Computed values

crystal	symmetry	system	observed	theory	remark	result
Co3 Ni8	C2/m	gap: HSE06	-	PBEsol, with independent particles	-	thickness giving an optical density (OD) of 3 at a wavelength of 193 nm 51 nm; index of refraction of the film at 193 nm 1.29; extinction coefficient k of the film at 193 nm 2.17
M'-YTaO4	P2/c	-	volume = 12.25 Å³/atom (diffraction)	r2SCAN+rVV10	-	atomic volume 12.1 Å^3/atom
C2 Ga1 Nb5(001) slab	Immm	-	-	DFT (r2SCAN)	-	work function 4.28 eV
Cl4 Cs2 Mn1	I4/mmm	-	-	r2SCAN+U+rVV10	-	calculated minimum direct band gap 4.78 eV
NaH3Se2O6	P21/c	-	-	the Bethe-Salpeter equation for an X-ray absorption spectrum (on r2SCAN's bands)	at one of O's 3 sites	X-ray absorption cross section at the first maximum of the oxygen K edge from the Bethe–Salpeter equation 2.98 Mb
Na3Cd2Cl7	Cmc21	(111) surface	-	DFT (r2SCAN)	-	surface energy γ 0.27 J m-2
Ge1 S2 Sc4	I4/mmm	-	-	DFT-PBEsol	-	ρ(300 K) for 8 nm × 8 nm wire 51.1 μΩ-cm
Nb1 O4 Ta1	I41/a	-	-	DFT (r2SCAN)	-	bulk modulus B 247 GPa
As3 Cu1 Ge2(100) slab	Cc	-	-	DFT (r2SCAN)	-	surface energy γ 0.74 J m-2
Sc5 Te3	P63/mcm	-	-	DFT (r2SCAN)	-	maximum local magnetic moment 0.20 μ_B; saturation magnetisation μ_0M_s 0.00 T; absolute spin polarisation at the Fermi level 0.00 %; min(E_non-FM) − E_FM -7 meV per magnetic atom
RuPt3	P4/mmm	-	-	DFT (r2SCAN)	-	bulk modulus B 286 GPa
Ge2 Nb1 Ni2 Sc1	R3m	-	-	strained cells' levels (r2SCAN, without spin-orbit coupling)	-	deformation potential E_def of the valence band 2.4 eV
Al2 C1 Ti6	P-3m1	start: r²SCAN	-	G0W0@r2SCAN	-	τ_e at 2 eV (G₀W₀) 4.0 fs; inelastic mean free path (IMFP) of 2 eV electrons from G₀W₀ 0.5 nm; τ_h at 2 eV (G₀W₀) 3.3 fs; inelastic scattering length of holes at 2 eV in the G0W0 approximation 0.6 nm; inelastic mean free path (IMFP) of 5 eV electrons from G₀W₀ 0.2 nm
Fe7 Ni5	Cmmm	-	-	DFT (r2SCAN)	-	D_calc 8.29 g/cc; decomposition energy (negative if stable) 55 meV per atom; atomisation energy per atom 4.70 eV atom⁻¹; density of states at the Fermi level 0.69 per eV per atom
O9 Ta3 Y1	P21/m	-	-	G0W0@r2SCAN	-	electron complexity factor (G0W0) 1.3; G0W0 electron effective mass along the lightest direction 0.68 mₑ; largest principal electron effective mass (G₀W₀) 3.28 mₑ; assured G₀W₀ conduction-band complexity factor 1.1; assured G0W0 electron DOS effective mass 1.24 mₑ
GaGeO3	P-31m	(11-20) surface	-	DFT (r2SCAN)	-	surface energy γ 1.13 J m-2
BaCaCrF7	P21/c	-	-	r2SCAN+U	-	calculated minimum direct band gap 4.03 eV; calculated E_gap with SO coupling 4.02 eV
ZrBi2	I4/mmm	-	-	r2SCAN+rVV10, from the Fermi surface	-	direction-averaged plasma frequency 5.85 eV
Li2 O11 V4	C2	-	-	r2SCAN+D4	-	net spin moment 0.00 μB/atom
Lu2 O5 Zr1	Cmcm	-	-	DFT (r2SCAN)	-	atomic volume 14.9 Å^3/atom
In1 Pd2 Zr2	P4/mbm	-	-	DFT (r2SCAN)	-	modulus of elasticity in shear 53 GPa; Young's modulus of elasticity 140 GPa
Ba2 O16 Zr7	R-3	-	-	r2SCAN+rVV10	-	D_calc 5.93 g/cc; decomposition energy (negative if stable) 36 meV per atom; atomisation energy per atom 7.39 eV atom⁻¹
N5 Sc4 Ti1	I4/m	-	-	DFT (r2SCAN)	-	lowest Drude plasma frequency in any crystal direction 3.80 eV; largest principal value of the plasma frequency tensor 4.24 eV; ħω_p,a 3.80 eV; b-axis plasma frequency 3.80 eV; ω_p (E ∥ c) 4.24 eV; rms Fermi velocity 6.13 10⁵ m/s
Nb2 Ta2 Ti1	C2/m	wavelength: 633, thickness: 10	-	PBEsol, for the best-conducting or the mean polarisation	above a zero of ε1 at 2.20 eV that is too damped to count	first plasmon energy E_p (best-conducting or mean polarisation) 13.51 eV